Computed values

1. barium tungsten oxide (BaW2O6) (No. 51): HSE06 enthalpy of formation -2.3 eV atom⁻¹
2. Ba2Cd(BO3)2 (No. 12): HSE06 calculated Eg (direct) 4.98 eV
3. rubidium thorium molybdenum oxide (Rb2ThMo3O12) (No. 15), (110) face: r2SCAN surface formation energy 0.2 J m-2
4. In6TeO12 (R-3): r2SCAN bulk modulus K 171 GPa
5. Fe7Si4O16 (No. 14): r²SCAN+U shear modulus of elasticity 61 GPa, Young modulus 160 GPa
6. Sc6Ni2In intermetallic (No. 71), (110) face, no spin: r2SCAN vacuum work function 3.7 eV
7. yttrium carbide (Y3C2) (No. 164): r2SCAN electrical resistivity of a square nanowire 8 nm wide at 300 K (r2SCAN, with any SOC correction) 53.9 micro-ohm cm, electron mean free time in the Drude model at 300 K 28.1 fs, r2SCAN Ziman electron-phonon resistivity at 77 K, SOC-corrected where applicable 4.72 micro-ohm cm, unscreened plasma frequency ωp from the r²SCAN functional 2.03 eV, phonon-limited TCR at 300 K (r2SCAN, including any SOC correction) 0.408 % per K, resistivity anisotropy ρ_max/ρ_min (r2SCAN, with any spin-orbit correction) 10.00
8. indium zirconium selenide (In2ZrSe3) (No. 11): r2SCAN bulk modulus K 17 GPa
9. barium scandium oxide (Ba2Sc2O5) (No. 46), temperature: 300: HSE06 largest principal value of the lattice thermal conductivity tensor at 300 K (HSE06) 3.37 W/m·K, direction-averaged LTC in the isotopically pure limit at 300 K (phonon BTE at the HSE06 level) 2.85 W/m·K, 4ph share of the total scattering rate of heat-carrying phonons at 300 K (HSE06 phonon BTE) 12.1 %, κ-weighted median phonon MFP (HSE06, BTE, 300 K) 41.2 nm, κ_lat (a axis, 300 K, HSE06 BTE) 2.40 W/m·K, lattice thermal conductivity along the b axis at 300 K from the Boltzmann transport equation with HSE06 2.77 W/m·K
10. NdGaO3 (Pnma), temperature: 300, carriers: electrons, doping: 19: r²SCAN's bands with HSE06's correction to the gap (without spin-orbit coupling) (remark: 4f levels left out) calculated band gap of the band structure used 5.55 eV
11. rubidium manganese hydride (Rb3MnH5) (No. 140): r2SCAN magnetization M 0.0 μB/atom
12. corundum-type Mg4Nb2O9: QSGW minimum direct band gap (QSGW) 7.25 eV
13. zirconium chromium antimonide (Zr5CrSb2) (No. 140): r2SCAN magnetization M 0.0 μB/atom
14. Sr3(BO3)P (No. 194): r2SCAN D_calc 3.83 g/cm3, energy relative to competing phases -44 meV per atom, cohesive energy of the solid 5.51 eV atom⁻¹
15. magnesium cadmium oxide (MgCdO2) (No. 166): r2SCAN bulk modulus K 154 GPa
16. InTe (Fm-3m): r2SCAN enthalpy of formation -0.4 eV atom⁻¹ [measured: InTe (I4/mcm): formation enthalpy -71.2 kJ/mol (298.15 K, direct synthesis in a calorimetric bomb)]